Compound	Symmetry	System	Functional	Remark	Result	experimental value
orthorhombic Hf2FePdCu2Al2	Pmm2	neutral hafnium vacancy defect, 32-atom cell	r²SCAN	-	average nearest-neighbor outward relaxation at the defect site -0.257 Å; largest displacement of a host atom 1.071 Å	-
monoclinic LuAg5	C2/m	-	PBEsol	-	E_f -0.14 eV per atom	-
RhCoHgAl	F-43m	-	PBEsol	-	electronic density of states near the Fermi level (within about 0.4 eV) 0.889 states/eV per atom; near-E_F spin polarization -17.73 %; largest atomic spin magnetic moment 0.234 μ_B	-
BaCdS2	Pnma	-	LDA	-	cell volume per atom 25.1 Å^3/atom	volume = 26.38 Å³/atom (diffraction)
triclinic V3TaNb2C6	P-1	zirconium-on-niobium substitution, 1 in 4	PBEsol	-	electronic density of states near the Fermi level (within about 0.4 eV) 0.429 states/eV per atom	-
Ba2SrS3	P-3m1	(10-10) surface, 7.6 Å film	LDA	-	electron affinity (EA) 3.01 eV	-
cubic PdAl2	Fm-3m	scandium-on-aluminum substitution, 1 in 16	r²SCAN	-	electronic density of states near the Fermi level (within about 0.4 eV) 0.393 states/eV per atom	-
monoclinic MgSn3O4	C2/m	sheet, 2 layers	rVV10	-	E_vac − E_VBM 4.80 eV	-
BaCdOS	-	(11-20) film, about 8 Å thick (on the ordered crystal's own axes), with Pb for the outermost Ba	PBEsol	-	E_vac − E_VBM 5.57 eV	-
tetragonal UIrSi3	I4mm	platinum-on-iridium substitution, 1 in 5	PBEsol	-	substitution energy E_sub 0.27 eV	-
trigonal ordered Ga0.25Al0.75P0.75Sb0.25	P3m1	indium-on-gallium substitution, 1 in 4	HSE06	-	theoretical widest gap in the density of states around E_F 0.686 eV; theoretical E_LUMO − E_HOMO 0.686 eV	-
tetragonal Ni6GeTe2(100) slab	I4mm	3.7 Å film	HSE06	-	theoretical bandgap energy 0.00 eV	-
tetragonal Ir4Cu(101) slab	I4/m	12.8 Å film	HSE06	-	electronic density of states near the Fermi level (within about 0.2 eV) 0.571 states/eV per atom	-
monoclinic CrRu2(100) slab	C2/m	4.6 Å film	HSE06	-	WF 4.27 eV	-
monoclinic K2IrCl2Br4(110) slab	C2/m	11.5 Å film	PBEsol	-	specific surface energy 0.08 J/m²	-
rhombohedral Si3C	R3	boron-on-carbon substitution (site 3 of 3), 1 in 12	HSE06	-	theoretical widest gap in the density of states around E_F 0.918 eV; theoretical E_LUMO − E_HOMO 0.000 eV	-
tetragonal Cs2VOF5	I4mm	-	r²SCAN	-	cell volume per atom 20.0 Å^3/atom	-
V2Ni8AlGa	P-1	-	r²SCAN	-	electronic density of states near the Fermi level (within about 0.4 eV) 0.803 states/eV per atom; G_H 79.35 GPa; Hill-averaged Young's modulus 211.5 GPa; ΔE_mix vs. C2/m VNi4Al and C2/m VNi4Ga -2.237 meV per atom; VRH Poisson's ratio 0.333; polycrystalline longitudinal sound velocity 6.200 km/s	-
tetragonal Mn3Co7	P4/mmm	-	MEAM (force field)	not the ground state	G_H 68.85 GPa; Hill-averaged Young's modulus 183.6 GPa; second-order elastic constant C11 295.7 GPa; second-order elastic constant C12 109.7 GPa; second-order elastic constant C13 150.8 GPa; second-order elastic constant C33 237.4 GPa	-
Sr3TaNbO8	R3m	-	r²SCAN	doubtful: the cell and its end members may not have kept one structure	ΔE_mix vs. R-3m Sr3Ta2O8 and R-3m Sr3Nb2O8 0.041 meV per atom	-
monoclinic ordered Mg0.5Cd0.5Se0.5Te0.5(010) slab	Cc	13.2 Å film	r2SCAN+D3(BJ)-ATM	-	electron affinity (EA) 3.66 eV	-
monoclinic Cs2CaCd2O4	C2/m	selenium-on-oxygen substitution (6-fold site), 1 in 12	HSE06	-	theoretical widest gap in the density of states around E_F 2.441 eV; theoretical E_LUMO − E_HOMO 2.441 eV	-
orthorhombic Ba2Sr3Au2O8	Fmm2	-	LDA	doubtful: it includes the strain energy of another functional's geometry	ΔE_mix vs. I4/mmm Ba5Au2O8 and I4/mmm Sr5Au2O8 -2.594 meV per atom	-
tetragonal Ba3Ni2O6(101) slab	I4/mmm	11.4 Å film	BEEF-vdW	-	magnetic moment per atom 0.29 μB/atom	-